PET-OMAD-S (machine-learned potential) gives Y₃ZrIr₂Rh₂ [#99] an E_f of -0.8 eV/atom.
DFT-LDA gives Mg6Te5Se [C2/m] (-1.2% uniaxial strain along [010]) a calculated bandgap energy of 0.4 eV.
HSE gives CdGaSbS [#160] an E_f of -0.5 eV/atom.
HSE gives CuCd₂GaS₄ [#121] a conduction-band effective mass of 0.18 m_0.
HSE03 gives C₁₀F₄N₄S₄ [#14] a calculated bandgap energy of 1.9 eV.
rVV10 gives C4MnNO5 [C2/c] a lattice parameter a of 11.46 angstrom, a lattice parameter b of 6.544 angstrom, a c-axis lattice parameter of 9.234 angstrom, a density ρ of 1.978 g/cm^3, an average nearest-neighbour interatomic distance of 1.207 angstrom and a conventional unit-cell parameter β of 107.2 deg.
DFT-LDA gives Ru₄CuNi [#156] a DOS within ~0.2 eV of E_F of 0.998 states/eV per atom.
TASK gives Rb₂PbCd₂Se₄ [#12] a median of the optical transition energies of 5.814 eV.
r²SCAN+D3(BJ) predicts that AuS₂I [#20] has an average volume per atom of 29 Å3/atom.
DFT-LDA predicts that NbPt₃ [#59] has a DOS within ~0.2 eV of E_F of 0.605 states/eV per atom.
r²SCAN gives FeB-type TiB a maximum first-shell bond length around titanium of 2.547 angstrom.
MS-PBEl predicts that Ca6TaSO7 [F-43m] (remark: doubtful: it includes the strain energy of another functional's geometry) has an E_f of -2.6 eV/atom.
r²SCAN predicts that ordered W₀.₇₅Mo₀.₂₅O₃ [#47] (-1.6% equibiaxial strain in (010)) has a lattice parameter a of 3.744 angstrom, a lattice parameter b of 5.448 angstrom, a c-axis lattice parameter of 10.59 angstrom, a density ρ of 6.456 g/cm^3, an average nearest-neighbour interatomic distance of 1.884 angstrom and a shortest W–X distance (X in the first shell) of 1.872 angstrom.
r²SCAN+rVV10 predicts that Ge [#96] (-0.5% equibiaxial strain in (001)) has an average volume per atom of 21 Å3/atom. In experiments on unstrained Ge (P43212), the volume is 20.45 Å³/atom (diffraction).
LMBJ gives C₆FCl₂N₃O₆ [#5] (under an applied pressure of 1.5 GPa) a conduction-band effective mass of 2.76 m_0.
GW (G0W0 from r²SCAN) predicts that Ba2SrTa2O8 [R-3m] (on the lattice of Ba2SrV2O8) has a calculated direct gap E_g,dir of 6.360 eV.
DFT-LDA gives C₂H₂N₆O₄ [#14] (under an applied pressure of 6 GPa) (remark: doubtful) a hole effective mass m_h* harmonically averaged over directions of 5.482 m_0.
r²SCAN+rVV10 gives Ge2Si3C2 [R3m] (at 4.5 GPa) a DOS within ~0.4 eV of E_F of 0.138 states/eV per atom.
r²SCAN predicts that ordered Sn₀.₅Ge₀.₅Se [#12] (+1% uniaxial strain parallel to [0001]) has an E_strained − E_unstrained of 0.443 meV atom⁻¹ and a tension-positive uniaxial stress of 0.677 GPa.
PET-OMat-S (machine-learned potential) predicts that Cd₃HgS₃Se [#123] has an average volume per atom of 22 Å3/atom.
r²SCAN gives V₅Si [#65] (-2% equibiaxial strain in (001)) a DOS within ~0.2 eV of E_F of 0.893 states/eV per atom, an E_strained − E_unstrained of 7.344 meV atom⁻¹ and a mean in-plane stress σ_∥ (positive = tensile) of -3.963 GPa.
rVV10 gives C₄H₄GaI₃N₂ [#2] (remark: doubtful) a conduction-band effective mass of 5.11 m_0.
vdW-DF2 predicts that alpha-KrF₂ (under an applied pressure of 2 GPa) has a calculated direct gap E_g,dir of 2.385 eV.
GGA-PBEsol gives FeRhPt [#107] (+2.4% shear, axes [001] and [100]) (remark: not the ground state) a net magnetic moment μ of 1.0 μB/atom.
DFT-LDA predicts that Cs2KZrOF5 [I4mm] (remark: doubtful) has a hole effective mass m_h* harmonically averaged over directions of 3.550 m_0.
GGA-PBEsol predicts that ordered In₀.₆₂₅Ga₀.₃₇₅Te [#6] (+0.5% equibiaxial strain in (001)) has a lattice parameter a of 4.425 angstrom, a lattice parameter b of 4.337 angstrom, a c-axis lattice parameter of 23.30 angstrom, a density ρ of 6.699 g/cm^3, an average nearest-neighbour interatomic distance of 2.803 angstrom and a shortest Te–X distance (X in the first shell) of 2.701 angstrom.
GGA-PBEsol gives Y₃ZrAs₄ [#65] an elastic-constant Debye temperature T_D of 370.5 K.
GGA-PBEsol predicts that Ca2Fe2N3 [C2/m] (-1.6% uniaxial strain along [010]) has a calculated bandgap energy of 0.0 eV.
vdW-DF2 gives FeIn₂S₄ [#82] (-1% equibiaxial strain in (110)) a net magnetic moment μ of 0.6 μB/atom.
r²SCAN predicts that AuPd₂CuSn₂ [#156] (-0.5% uniaxial strain parallel to [1-100]) (remark: doubtful: the cells may differ in a second way, such as a distortion that only some of them made, so their differences needn't come from the stated change) has a shortest Cu–X distance (X in the first shell) of 2.673 angstrom.
PET-OMAD-S (machine-learned potential) predicts that PbZnSe₂ [#122] has a C11 of 97.52 GPa, a C12 of 55.29 GPa, a C13 of 34.74 GPa, a C33 of 22.19 GPa and a C44 of 10.34 GPa.
PET-OMat-S (machine-learned potential) gives Mg2Hg4Se5S [P1] an average volume per atom of 29 Å3/atom.